Computed values

When cristobalite-type germanium(IV) oxide in P41212 (under uniaxial strain of -2.4% in the [110] direction) is calculated with HSE06 hybrid DFT, the theoretical E_g (direct) is 5.332 eV and the hole effective mass (harmonic mean over directions) is 2.588 m0. When unstrained GeO2 (rutile, P42/mnm) is measured, the band gap is 4.6 eV (single crystal, spectroscopic ellipsometry).